First-principles data

[DFT (r2SCAN)] SrIn₂O₄ in Ama2, -0.75% (001) biaxial strain: mean atomic volume = 17.4 Å³/atom [measured: unstrained SrIn2O4 (Pnma): volume = 13.10 Å³/atom (diffraction)]